Simulation summary

At the HSE06 hybrid DFT level, the ordered Sc$_{0.5}$Ga$_{0.5}$N (11-20) surface in P3m1 (10.2 Å slab) shows an E$_{vac}$ − E$_{VBM}$ of 5.0 eV.
At the r2SCAN meta-GGA level, a 2D sheet of 1T-platinum diselenide in P-3m1 (3-layer stack) shows an E$_{vac}$ − E$_{VBM}$ of 4.8 eV.
According to GGA-PBEsol, the Ga$_3$PSb$_2$ (010) surface in Imm2 (19.0 Å slab) has an E$_{vac}$ − E$_{VBM}$ of 4.6 eV.
At the GGA-PBEsol level, the TiSnO$_4$ (010) surface in Cmmm (6.7 Å slab) shows an E$_{vac}$ − E$_{VBM}$ of 7.6 eV.
According to revTPSS, the KMgAs (11-20) surface in P6$_3$mc (8.9 Å slab) has an E$_{vac}$ − E$_{VBM}$ of 2.6 eV.
At the GGA-PBEsol level, a 2D sheet of InSbSeTe$_2$ in R3m (1 monolayer) (remark: doubtful) shows an E$_{vac}$ − E$_{VBM}$ of 4.9 eV.
As measured, the (110) surface of GaSb (F-43m) has an ionisation energy of 4.91 eV ((110) face). According to HSE06@PBE, the zinc-blende gallium antimonide (110) surface in F-43m (4.3 Å slab) has an E$_{vac}$ − E$_{VBM}$ of 5.1 eV.
At the GGA-PBEsol level, a 2D sheet of HgSbSeS$_2$ shows an E$_{vac}$ − E$_{VBM}$ of 5.8 eV.
According to RPBE, the ordered HgSe$_{0.5}$Te$_{0.5}$ (11-20) surface in R3m (6.9 Å slab) has an E$_{vac}$ − E$_{VBM}$ of 4.9 eV.
Experiment gives Mn2V2O7 (phase not stated) an ionisation energy of 5.5 eV (film, UPS). At the PBE+U level, the thortveitite-type manganese pyrovanadate (110) surface (10.2 Å slab) shows an E$_{vac}$ − E$_{VBM}$ of 6.0 eV.
According to PBE+D3(BJ), the cubic CsO$_4$Cl (110) surface (5.7 Å slab) (remark: doubtful: the cells may differ in a second way, such as a distortion that only some of them made, so their differences needn't come from the stated change) has an E$_{vac}$ − E$_{VBM}$ of 6.8 eV.
According to rSCAN, the sodium bismuth sulfide (11-20) surface in R-3m (16.3 Å slab) has an E$_{vac}$ − E$_{VBM}$ of 5.1 eV.
At the LAK level, the (010) surface of Sr3P4 in Fdd2 (12.9 Å film) shows an E$_{vac}$ − E$_{VBM}$ of 3.4 eV.
According to r²SCAN+D4, the cubic potassium silicofluoride (110) surface (5.7 Å slab) has an E$_{vac}$ − E$_{VBM}$ of 8.7 eV.
According to GGA-PBE, the (11-20) surface of w-BN in P63mc (10.2 Å film) has an E$_{vac}$ − E$_{VBM}$ of 6.7 eV.
At the DFT-LDA level, the ScHgGaO$_4$ (11-20) surface in R3m (8.3 Å slab) shows an E$_{vac}$ − E$_{VBM}$ of 6.5 eV.
At the rev-vdW-DF2 level, a 2D sheet of ordered InCl$_{0.5}$Br$_{0.5}$ in Amm2 (1 monolayer) (remark: doubtful) shows an E$_{vac}$ − E$_{VBM}$ of 5.1 eV.
According to LAK, a 2D sheet of ordered GaTe$_{0.5}$Se$_{0.5}$ in P-3m1 (1 monolayer) (remark: doubtful) has an E$_{vac}$ − E$_{VBM}$ of 5.2 eV.
According to GGA-PBEsol, a 2D sheet of ordered GeS$_{0.5}$Se$_{0.5}$ has an E$_{vac}$ − E$_{VBM}$ of 4.4 eV.
According to r²SCAN+rVV10, a sheet of WSTe in P63mc (1 layer) (remark: doubtful) has an E$_{vac}$ − E$_{VBM}$ of 4.5 eV.
According to GGA-PBEsol, the lanthanum yttrium oxide (11-20) surface in P3m1 (3.8 Å slab) has an E$_{vac}$ − E$_{VBM}$ of 4.4 eV.
According to DFT-LDA, a sheet of 1T-HfSe2 in P-3m1 (4 layers) has an E$_{vac}$ − E$_{VBM}$ of 5.7 eV.
When GaSe (P-6m2) is measured, the ionisation energy is 5.4 eV (ultraviolet photoemission in ultrahigh vacuum). According to vdW-DF2, a sheet of δ-GaSe in P63mc (3 layers) has an E$_{vac}$ − E$_{VBM}$ of 5.4 eV.
According to r²SCAN+rVV10, the AlNO$_4$ (100) surface in I-4 (6.9 Å slab) has an E$_{vac}$ − E$_{VBM}$ of 7.3 eV.
At the GGA-PBE level, a sheet of MoS2 shows an E$_{vac}$ − E$_{VBM}$ of 5.9 eV.
According to DFT-LDA, a sheet of NaLiNb2Br12 in Pc (2 layers) (remark: doubtful) has an E$_{vac}$ − E$_{VBM}$ of 6.7 eV.
According to GGA-PBE, the (010) surface of LaY3O6 in Cm (7.3 Å film) has an E$_{vac}$ − E$_{VBM}$ of 4.0 eV.
At the revPBE level, a 2D sheet of zirconium(IV) sulfide (in-plane strain ε$_{xx}$ = ε$_{yy}$ = +1%) shows an E$_{vac}$ − E$_{VBM}$ of 6.4 eV.
At the PBE+D3(BJ) level, the (11-20) surface of wurtzite InN in P63mc (3.6 Å film) shows an E$_{vac}$ − E$_{VBM}$ of 5.5 eV.
At the GGA-PBEsol level, the CdHfAs$_2$O$_8$ (100) surface in I-4m2 (6.9 Å slab) shows an E$_{vac}$ − E$_{VBM}$ of 7.6 eV.
At the GGA-PBE level, the α-germanium monotelluride (11-20) surface (10.6 Å slab) shows an E$_{vac}$ − E$_{VBM}$ of 4.9 eV.
Experiment gives SiO2 (amorphous) an ionisation energy of 9.4 eV. At the PBE+D3(BJ) level, the α-quartz silicon dioxide (0001) surface (9.2 Å slab) shows an E$_{vac}$ − E$_{VBM}$ of 8.4 eV.